We ran WC on Ge5Si11 (Cm) and found that its calculated max. energy gap near E$_{F}$ is 0.484 eV and its calculated HOMO-LUMO gap is 0.484 eV.
When BaGeP$_{2}$ (I$\bar{4}$2d, no. 122) is calculated with r2SCAN, the calculated smallest direct gap is 1.069 eV.
When Ti4Co3Pt (C2/m) is calculated with optPBE-vdW, the magnetic moment is 0.06 μ_B/atom.
We ran HSE06 on a neutral Br monovacancy (VBr) (site 1 of 2) in FrNbOBr$_{4}$ (C2, no. 5) (simulation box of 35 atoms) (remark: doubtful: the result may have an error that comes from the set-up or the analysis) and found that its largest atomic spin magnetic moment is 0.429 μ_B.
When the (100) surface of LaAgOSe (P4/nmm, no. 129) (film 4.1 angstroms in thickness) is calculated with PBEsol, the surface energy per unit area is 0.75 J m-2.
We ran r2SCAN on a neutral W monovacancy (VW) in Ti$_{2}$WCu (P4/mmm, no. 123) (simulation box of 32 atoms) and found that its electronic DOS in a window of about ±0.4 eV centered on the Fermi energy is 1.000 states/eV per atom.
When the (010) surface of Ag$_{3}$InSn$_{2}$ (Cmcm, no. 63) (film 8.5 angstroms in thickness) is calculated with HSEsol (remark: doubtful), the work function φ is 4.48 eV.
We ran HSE06 on Pd$_{7}$CuP$_{2}$ (I4/mmm, no. 139) (remark: doubtful: it includes the strain energy of another functional's geometry) and found that its formation enthalpy is -0.50 eV per atom.
We ran HISS on Co incorporated on the Pd sublattice (CoPd) (6-fold site) in Pd$_{2}$Ge$_{3}$ (Pnma, no. 62) (doped with 12.5% cobalt) and found that its electronic DOS in a window of about ±0.4 eV centered on the Fermi energy is 0.212 states/eV per atom.
We ran r2SCAN on a neutral Mg monovacancy (VMg) (next to 10 Mg and 2 Y) in Mg$_{5}$Y (R32, no. 155) (simulation box of 24 atoms) and found that its mean outward relaxation of the nearest neighbours around the defect is -0.007 Å and its maximum host-atom displacement Δr$_{max}$ is 0.162 Å.
We ran HSE06 on the (110) surface of Pt4AuCu (P4/mmm) (9.8 Å film) and found that its electronic DOS in a window of about ±0.2 eV centered on the Fermi energy is 0.659 states/eV per atom.
We ran mBJ on Ag incorporated on the Pt sublattice (AgPt) in SrPtH$_{4}$ (Immm, no. 71) (1 out of 6) and found that its calculated max. energy gap near E$_{F}$ is 2.262 eV and its calculated HOMO-LUMO gap is 0.000 eV.
When Cu$_{2}$CdSiSe$_{4}$ (Aem2, no. 39) is calculated with PET-MAD-S 1.6 (machine-learned potential), the isotropic shear modulus μ (Hill approximation) is 19.21 GPa, the Hill Young's modulus E$_{H}$ is 51.79 GPa, the maximum phonon frequency at Γ (simulation cell) is 409.3 cm-1, the Poisson's ratio (Hill) is 0.348, the polycrystalline P-wave velocity is 3.946 km s⁻¹ and the transverse wave speed c$_{T}$ in a polycrystalline solid is 1.904 km s⁻¹.
When BaSr$_{2}$Zr$_{2}$PbO$_{9}$ (P3m1, no. 156) is calculated with MACE-MPA-0 (machine-learned potential), the formation enthalpy is -2.84 eV per atom.
We ran PBEsol on a neutral Pd-on-Al antisite (PdAl) in Y$_{3}$PdNiCuAl$_{3}$ (P3, no. 143) (simulation box of 27 atoms) and found that its electronic DOS in a window of about ±0.4 eV centered on the Fermi energy is 0.686 states/eV per atom.
We ran rVV10 on Fe$_{3}$GeTe$_{2}$ (P6$_{3}$/mmc, no. 194) and found that its electronic DOS in a window of about ±0.4 eV centered on the Fermi energy is 0.806 states/eV per atom, its DOS spin polarization near E$_{F}$ is -19.90 % and its largest atomic spin magnetic moment is 2.474 μ_B. As measured, Fe3GeTe2 (P63/mmc) has an ordered moment of 1.625 μB (for Fe, saturation moment per Fe at 0 K).